{"formula": "V6WSn", "sg": "#200", "xc": "PET-OMat-S (machine-learned potential)", "remark": "without LO-TO splitting", "highest-frequency Γ mode without LO–TO splitting [1/cm]": 283}
{"formula": "Ta2Pd", "sg": "#129", "case": "[001]–[100] shear strain: +1.5%", "xc": "DFT (r2SCAN)", "remark": "without LO-TO splitting", "highest-frequency Γ mode without LO–TO splitting [1/cm]": 192}
{"formula": "Sn3Si6C", "sg": "#44", "xc": "DFT-PBEsol", "remark": "without LO-TO splitting", "highest-frequency Γ mode without LO–TO splitting [1/cm]": 485}
{"formula": "coesite (silicon dioxide)", "case": "+0.5% (010) biaxial strain", "xc": "DFT-PBEsol", "remark": "without LO-TO splitting", "highest-frequency Γ mode without LO–TO splitting [1/cm]": 1190, "experiment": "unstrained SiO2 (P42/mnm): highest zone-centre phonon = 966.2 cm⁻¹ (Raman)"}